First-principles data

AlLiRb$_2$F$_6$ in P$\bar{3}$m1, (11$\bar{2}$0) biaxial strain, ε = -3% by PET-MAD-S 1.6 (machine-learned potential) → energy relative to the unstrained structure 6.956 meV atom⁻¹, mean in-plane stress (negative in compression) -2.676 GPa
MoNb in Imma by HSE06 hybrid DFT → enthalpy of formation -0.14 eV atom⁻¹
InScY$_2$N$_4$ in Pmm2, -1.2% strain applied along the [001] axis by DFT (PBEsol) → volume per atom 13.0 A^3/atom
SrBa$_2$As$_2$ in P$\bar{3}$m1 by PET-OMat-S+D3(BJ) (machine-learned potential) → Voigt–Reuss–Hill shear modulus 12.46 GPa, VRH Young's modulus 33.11 GPa, elastic stiffness constant C$_{11}$ 51.70 GPa, elastic stiffness constant C$_{12}$ 29.58 GPa, elastic stiffness constant C$_{13}$ 21.63 GPa, elastic stiffness constant C$_{33}$ 43.40 GPa
PtTa in Pmma by HSE12s → electronic density of states near the Fermi level (within about 0.4 eV) 0.630 states/eV per atom
Bi$_2$Sr$_2$O$_7$ in Imma, (010) biaxial strain, ε = -1% by r2SCAN+D4 → computed minimum direct band gap 1.131 eV
aluminium monotelluride (AlTe) in Fm$\bar{3}$m by AM05 (remark: without LO-TO splitting) → highest Γ-point phonon frequency 150 cm^-1
GaMnLa in P4/nmm by HSE06 hybrid DFT (remark: not the ground state) → net magnetization 1.33 μB/atom
ZnAg$_2$SiSSe$_3$ in Cm, (100) biaxial strain, ε = -2.4% by DFT (PBEsol) → computed E$_{gap}$ 0.56 eV
AlIn$_4$SbP$_4$ in Imm2 by DFT (PBEsol) → electron effective mass 0.06 m₀
La$_4$AsPI$_4$ in C2/m by r2SCAN+D3(BJ) → crystal density 5.401 g/cc, nearest-neighbor distance averaged over all atoms 3.103 Å, a-axis lattice constant 23.14 Å, b-axis lattice constant 4.357 Å, unit-cell edge length c 7.541 Å, cell angle beta (conventional cell) 109.0 °
AgSF$_6$ in Fm$\bar{3}$m by DFT-LDA → enthalpy of formation -1.57 eV atom⁻¹
NbV3C4 in Pm-3m by PET-OMAD-S (machine-learned potential) → lowest zone-center optical phonon frequency (negative if imaginary) 157.9 cm^-1
Hf$_3$SeS$_2$ in Cmcm by PET-MAD-S 1.6 (machine-learned potential) → volume per atom 17.7 A^3/atom
hafnium(IV) silicate (HfSiO$_4$) in I4$_1$/amd, (001) biaxial strain, ε = +1.5% by OFR2 → energy relative to the unstrained structure 5.758 meV atom⁻¹, mean in-plane stress (negative in compression) 5.842 GPa
MgCd2ZnSO3 in Pm, -0.8% uniaxial strain along [010] by r2SCAN+rVV10 → computed E$_{gap}$ 0.82 eV
InGa4As5 in R3m by DFT (PBEsol) (remark: without LO-TO splitting) → highest Γ-point phonon frequency 268 cm^-1
copper indium selenide (CuInSe$_2$) in P3m1 by PET-OMAD-S (machine-learned potential) → lowest zone-center optical phonon frequency (negative if imaginary) 34.69 cm^-1, κ$_l$,avg (300 K) 3.791 W/mK, 300 K lattice thermal conductivity (LTC) transverse to the c axis 4.293 W/mK, lattice thermal conductivity in the c direction at 300 K 2.787 W/mK, isotopically pure lattice thermal conductivity κ$_{pure}$ at 300 K, averaged over x, y and z 3.813 W/mK; vs experimental value: CuInSe2 (I-42d): thermal conductivity 4.6 W/(m K) (300 K); CuInSe2 (chalcopyrite, I-42d): thermal conductivity 3.7 W/(m K) (300 K)
Au$_5$Ca in P6/mmm by r2SCAN+SOC (remark: doubtful: it includes the strain energy of another functional's geometry) → enthalpy of formation -0.44 eV atom⁻¹
AlZn$_2$AgS$_4$ in I$\bar{4}$2m, lattice fixed to that of NaZn$_2$AlS$_4$ by r2SCAN meta-GGA → nearest-neighbor distance averaged over all atoms 2.337 Å, Ag-site bond length averaged over the 4 nearest neighbours 2.570 Å
ScInS2 in R-3m by MS-PBEl → computed E$_{gap}$ 0.60 eV
VTiCN in P4mm by DFT (PBEsol) → incompressibility 303 GPa
BiAu$_3$S$_4$ in I$\bar{4}$2m by r2SCAN meta-GGA → crystal density 7.921 g/cc, nearest-neighbor distance averaged over all atoms 2.484 Å, a-axis lattice constant 5.822 Å, Au-site bond length averaged over the 4 nearest neighbours 2.458 Å
Y2Zn6Sn in P-3m1 by DFT (PBEsol) → enthalpy of formation -0.34 eV atom⁻¹